Calculated properties

- Sr2Cr3As2O2 in I4/mmm, spins ferromagnetic: vdW-DF-cx N(E) within ~0.4 eV of EF 0.747 states/eV per atom, electron spin polarization in an energy window around EF 33.41 %, largest atomic spin magnetic moment 3.149 μB [observed: Sr2Cr3As2O2 (I4/mmm): ordered moment = 2.68 μB (for Cr, neutron powder diffraction)]
- ZrMoSi in Pnma: HSE06 N(E) within ~0.4 eV of EF 0.349 states/eV per atom